rev-vdW-DF2 predicts that hexagonal Al1 H1 P1 Rb1 (P6₃mc, hexagonal) (+1.5% biaxial strain in the (0001) plane) has a volume of 22.3 Å³ per atom. MACE-MPA-0 (machine-learned potential) gives orthorhombic H3 Mo2 W1 (Cmcm, orthorhombic) a volume of 8.8 Å³ per atom. r²SCAN gives orthorhombic Al1 In3 N1 P3 (Pmm2, orthorhombic) a density of states within about 0.2 eV of the Fermi level of 0.023 states/eV per atom. HSE06 predicts that tetragonal Bi1 Cs2 F5 O1 (I4mm, tetragonal) has a lattice constant a of 6.607 Å, a density of 4.503 g/cm³ and a mean distance to the nearest neighbour of 2.285 Å. optB86b-vdW+SOC gives rhombohedral Cr1 Hf2 N1 (R3̄m, rhombohedral) a net moment of 0.61 μB per atom. B1WC predicts that MgSO4 (I-4) (+0.5% uniaxial strain along [001]) has a volume of 17.6 Å³ per atom. Measurements on unstrained MgSO4 (Pnma) find a volume of 11.35 Å³/atom (293 K, diffraction). r²SCAN gives RbNaTl2BrCl3 (Pm) a mean electron mass of 0.78 electron masses. OFR2 gives monoclinic Ir1 Pt2 V3 (C2/m, monoclinic) an energy of formation of -0.59 eV per atom. GW (G0W0@PBEsol) gives half-Heusler NbIrGe (F4̄3m, cubic) a calculated band gap of 0.94 eV. r²SCAN predicts that Cu2Ni3Sn2 (R-3m) has a density of states within about 0.2 eV of the Fermi level of 0.477 states/eV per atom. HSE06+D3(BJ) gives triclinic P3 Si2 Sn1 (P1, triclinic) (remark: doubtful: it includes the strain energy of another functional's geometry) an energy of mixing from SiP and SnP in the R3m structure of 21.40 meV/atom. r²SCAN gives cubic Ba4 Po3 Te1 (Pm3̄m, cubic) a hole mass (harmonic mean over directions) of 0.362 m_e, a highest zone-centre vibration of the computed cell of 91.33 cm⁻¹ and an energy of mixing from BaPo and BaTe in the Fm-3m structure of 2.873 meV/atom.